DFT results

formula  space group  system  theory  remark  result  measured
Al2 Ga1 In1 N4 (100) surface  I-4, No. 82  11.3 Å thick film  DFT-LDA  -  computed VBM–CBM gap 0.29 eV  -
Heusler Ni2MnSn  Fm-3m  (110) surface, 4.2 Å film  DFT (PBEsol)  -  electronic density of states near the Fermi level (within about 0.2 eV) 0.768 states/eV per atom; spin polarization around the Fermi energy -20.07 %; largest single-site spin moment (m_max) 3.730 μB  -
F1 Ta2  Fmmm, No. 69  neutral Ta vacancy, supercell of 36 atoms  r2SCAN meta-GGA  -  electronic density of states near the Fermi level (within about 0.4 eV) 0.557 states/eV per atom  -
PdSi (palladium monosilicide)  P213, No. 198  -  DFT (PBE)  -  mean atomic volume 14.5 Å³ per atom  PdSi (Pnma): volume = 14.65 Å³/atom (diffraction)
Ge3N4 (germanium nitride)  I-43d, No. 220  Bi dopant on a Ge site, site fraction 1/12  AM05  doubtful: the moment doesn't fit the electron count, so bands are partly filled on this k-mesh  computed occupied-unoccupied gap 0.000 eV  -
Ni3Te2  P21/m  (010) surface, 5.7 Å film  r2SCAN meta-GGA  -  electronic density of states near the Fermi level (within about 0.2 eV) 0.836 states/eV per atom  -
O1 S2 Ti2 (11-20) surface  P-6m2, No. 187  5.0 Å thick film  DFT (PBE)  -  work function 4.22 eV  -
ZrO2 (zirconium dioxide)  P42/nmc, No. 137  -  DFT-LDA  -  mean atomic volume 10.8 Å³ per atom  volume = 11.16 Å³/atom (diffraction)
ordered Ge0.5Si2.5N4  Pm, No. 6  neutral Si vacancy (site 3 of 5), 28-atom host supercell, chemical potentials taken from the elemental phases  SevenNet-0 (machine-learned potential)  -  E_f 10.90 eV  -
ordered WS0.5Se1.5  Pmn21, No. 31  atomically thin sheet, 2-layer slab  DFT-LDA  doubtful  EA 4.28 eV  -
AuAgSn2  P-3m1  (10-10) surface, 11.2 Å film  DFT (PBE)  -  computed VBM–CBM gap 0.00 eV  -
Mo1 P3 Ta1 W1  P3m1, No. 156  neutral H in an interstitial position, supercell of 24 atoms  optB88-vdW  -  electronic density of states near the Fermi level (within about 0.4 eV) 0.404 states/eV per atom  -
Al1 Ga2 Ta1  -  slab cut parallel to the (100) plane, thickness ≈ 8 Å  DFT (PBEsol)  -  electronic density of states near the Fermi level (within about 0.2 eV) 0.494 states/eV per atom  -
SnS  Pnma  (110) surface, 9.4 Å film  DFT (PBE)  doubtful: it includes the strain energy of another functional's geometry  surface energy per unit area 0.31 J/m^2  -
Co1 Ni1 Si1 (100) surface  Pnma, No. 62  9.8 Å thick film  PET-OMat-S (machine-learned potential)  -  surface energy per unit area 2.14 J/m^2  -
luzonite-type In0.25Ga0.75P  P-43m, No. 215  -  DFT-LDA  -  G_H 48.57 GPa; aggregate Young's modulus Y (VRH) 122.2 GPa; mixing enthalpy with respect to F-43m InP and F-43m GaP 21.93 meV per atom; Poisson's ratio (Hill) 0.258; empirical Vickers hardness estimate 7.334 GPa; longitudinal sound speed in the polycrystalline material 5.795 km s⁻¹  -